Crystal	Symmetry	Case	Theory	Remark	Result	measured
Cu2InAlO4	P-3m1	on the lattice of Cu2GaAlO4	DFT (r2SCAN)	-	minimum optical phonon frequency ω_min at the Γ point (imaginary modes negative) 18.79 1/cm	-
trigonal Ni3FeSi2	P-3m1, trigonal	at 3 GPa	DFT (PBE)	-	calculated energy band gap 0.00 eV	-
HfZrSnS6	P3m1	-	DFT (LDA)	-	m_e* 0.50 m_0	-
cubic BaTiO3	Pm-3m	-	GW (G0W0 from LDA)	-	calculated energy band gap 3.21 eV	band gap = 3.41 eV (thermal gap from high-temperature equilibrium conductivity (above 600 C), conductivity minimum vs PO2)
orthorhombic Ga8PAs6Sb	Pmm2, orthorhombic	-2% biaxial strain in the (001) plane	DFT (PBEsol)	-	calculated energy band gap 0.34 eV	-
Sc3BSn	Pm-3m	-1% uniaxial strain along [111]	DFT (LDA)	-	volume per atom 18.7 Å^3/atom	unstrained Sc3BSn (Pm-3m): volume = 19.10 Å³/atom (diffraction)
tetragonal AuHf2	I4/mmm, tetragonal	-	SevenNet-l3i5 (machine-learned potential)	-	formation energy per atom -0.45 eV per atom	-
trigonal InBP2	P3m1, trigonal	-	PET-OMat-S (machine-learned potential)	-	arithmetic mean of the Voigt and Reuss shear moduli 43.26 GPa; VRH-averaged elastic modulus E 110.0 GPa; elastic modulus C11 112.4 GPa; elastic modulus C12 37.60 GPa; elastic modulus C13 63.27 GPa; elastic modulus C33 225.8 GPa	-
rhombohedral InCo2AsO6	R3, rhombohedral	-	DFT (r2SCAN)	-	total magnetic moment per atom 0.00 μB per atom	-
GaInSe2	-	2D sheet, +0.75% biaxial strain in its plane	DFT (r2SCAN)	doubtful	EA 4.45 eV	-
TiBr3	-	sheet, -0.75% biaxial strain in its plane	hybrid DFT (HSE06)	-	total magnetic moment per atom 0.25 μB per atom	-
TiNbCo4	F-43m	-1.5% biaxial strain in the (001) plane	DFT (PBE)	-	total magnetic moment per atom 0.20 μB per atom	-
rhombohedral SnGeTe2	R-3m, rhombohedral	+3.6% biaxial strain in the (0001) plane, other dimensions held	PBE+SOC	-	calculated energy band gap 0.00 eV	-
TaSi7C8	R3m	-	GFN1-xTB (tight binding)	-	calculated energy band gap 0.00 eV	-
VCo2Ge	Fm-3m	at 4 GPa	DFT (PBEsol)	-	average DOS within approximately ±0.2 eV of the Fermi level 1.241 states/eV per atom; average Fermi velocity 1.641 10⁵ m/s; spin polarization near the Fermi level 15.16 %; largest atomic spin magnetic moment 0.948 μB	-
monoclinic ZrHf3CN3	Pm, monoclinic	+1.6% uniaxial strain along [100]	PET-OMAD-S (machine-learned potential)	-	volume per atom 11.8 Å^3/atom	-